Calculated properties

## orthorhombic Rb(H2SeO3)(HSeO3) (P2_12_12_1)
DFT (PBEsol) results
volume: 13.7 Å³ per atom
experiment: volume = 13.84 Å³/atom (diffraction)

## CuCrO2 (R-3m)
DFT-LDA results
volume: 9.8 Å³ per atom
experiment: volume = 10.91 Å³/atom (diffraction)

## hexagonal LuMnO3 (P6_3cm)
DFT (PBE) results
volume: 12.1 Å³ per atom
experiment: volume = 12.04 Å³/atom (diffraction)

## hexagonal Be (P6_3/mmc)
HSE06+D3 results
volume: 7.4 Å³ per atom
experiment: volume = 8.11 Å³/atom (diffraction)